First-principles data

r2SCAN+D3(BJ) predicts that massicot (plumbous oxide) has an electron band mass of 0.34 m₀.
mTASK gives cubic silver tantalate (AgTaO3) (Pm-3m) an electron band mass of 0.44 m₀.
rMS-RPBEl predicts that monoclinic Rb4Te3Se (Pm) (-3% isotropic strain within the (001) plane) has a theoretical E_g (direct) of 1.190 eV.
HSE06 hybrid DFT predicts that cubic InNi4Gd (F-43m) (remark: doubtful) has a theoretical band gap of 0.00 eV.
HSE06 hybrid DFT gives rhombohedral Be4MgSSe4 (R3m) (+1% isotropic strain within the (10-10) plane) a theoretical E_g (direct) of 3.737 eV.
r2SCAN+rVV10 gives monoclinic ZrBaGeO5 (C2/c) (remark: doubtful: it includes the strain energy of another functional's geometry) a formation enthalpy of -3.03 eV/atom.
r2SCAN meta-GGA gives orthorhombic Al4Cu2Rh (Cmmm) (under biaxial strain of +2% in the (001) plane, other dimensions fixed) a mean NN distance of 2.563 angstrom, a distance from copper to the closest atom in its first coordination shell of 2.552 angstrom and a d_max from Cu to its first coordination shell of 3.106 angstrom.
PBEsol+DMFT gives rhombohedral Pd3Co (R-3m) a theoretical band gap of 0.00 eV.
r2SCAN meta-GGA predicts that rhombohedral Al2SbAs (R-3m) has a crystal density of 3.860 g/cm3, a mean NN distance of 2.580 angstrom, a cell parameter a of 4.212 angstrom, a c lattice constant of 42.11 angstrom and an average Sb-site bond length (4 nearest neighbors) of 2.634 angstrom.
HSE06 hybrid DFT gives rhombohedral Pb2SBr2 (R-3m) a theoretical band gap of 2.10 eV.
optPBE-vdW gives orthorhombic scandium trichloride (ScCl3) (Pmmn) an atomic volume of 26.1 Å³/atom. In the lab, ScCl3 (R-3) shows a volume of 26.11 Å³/atom (293 K, diffraction).
HSE06 hybrid DFT predicts that orthorhombic FeMnGe (Pmmn) (under biaxial strain of +2.4% in the (001) plane, other dimensions fixed) has a magnetic moment per atom of 2.06 μB/atom.